First-principles data

TaWSi4 (Cmmm, #65) was studied in PBE, where its average volume per atom equals 14.2 Å³ per atom. Within PET-OMAD-S (machine-learned potential), ordered Ga0.6Al0.4As0.4Sb0.6 (R3m, #160) is found to have an average volume per atom of 26.2 Å³ per atom. Within PET-MAD-S 1.6+D3(BJ) (machine-learned potential), ordered CsCl0.5Br0.5 (R-3m, #166) is found to have an average volume per atom of 44.5 Å³ per atom. TaWMoRu (F-43m) was studied in PBE, where its average volume per atom equals 16.0 Å³ per atom. TaW (R-3m, #166) was studied in PBE, where its average volume per atom equals 17.6 Å³ per atom. Cu3Au-type Pt3In (biaxial ε∥ = -1.6%, (111) plane) was studied in SevenNet-l3i5 (machine-learned potential), where its average volume per atom equals 16.4 Å³ per atom. Experimentally, unstrained Pt3In (Pm-3m) has a volume of 15.86 Å³/atom (diffraction). KNbO3 (Amm2, #38) was studied in PBEsol, where its average volume per atom equals 12.8 Å³ per atom. Measurements on KNbO3 (Amm2) find a volume of 12.94 Å³/atom (diffraction). Within PBEsol, LaYGa2O6 (I-42m, #121) is found to have an average volume per atom of 11.3 Å³ per atom. Within PBE, PtNiSi2 (P4mm, #99) is found to have an average volume per atom of 13.3 Å³ per atom. CsSr2AsI2 (P-6m2, #187) was studied in PBEsol, where its average volume per atom equals 39.5 Å³ per atom. K2Fe2Co (Cmce) was studied in PBE, where its average volume per atom equals 24.5 Å³ per atom. Within rev-vdW-DF2, CdSn5O6 (Cmm2, #35) is found to have an average volume per atom of 17.3 Å³ per atom. NaBiS2 (R-3m) (at 4.5 GPa) was studied in PBEsol, where its average volume per atom equals 21.5 Å³ per atom. Within r2SCAN, Ge2Sb2Se2Te3 (Cm, #8) (under uniaxial strain of +0.5% in the [100] direction) is found to have an average volume per atom of 30.6 Å³ per atom. Within LDA, GeBi2Sb2Te7 (P-3m1, #164) is found to have an average volume per atom of 31.1 Å³ per atom. Within PBE, YScAl2N4 (Pmm2, #25) (biaxial ε∥ = -1.5%, (100) plane) is found to have an average volume per atom of 10.7 Å³ per atom.